DFT results

green phase BaCuGd2O5 by r2SCAN+U (remark: in its own antiferromagnetic order) => net spin moment 0.0 Bohr magnetons per atom
kagome Fe3Sn2 (space group No. 166) by rVV10 => net spin moment 1.2 Bohr magnetons per atom; vs expt.: net moment 1.18 μB/atom (roughly, at 5 K)
rock-salt AsYb by r2SCAN0 (remark: in its own antiferromagnetic order) => net spin moment 0.0 Bohr magnetons per atom
C15 Cr2Nb (space group No. 227) by r2SCAN0 => net spin moment 1.3 Bohr magnetons per atom